Simulation summary

[r2SCAN, Reuss's bound at 300 K] chalcopyrite CuAlS₂: Reuss bulk modulus at 300 K by r2SCAN = 84.6 GPa [measured: bulk modulus = 99 GPa (300 K, X-ray diffraction under pressure)]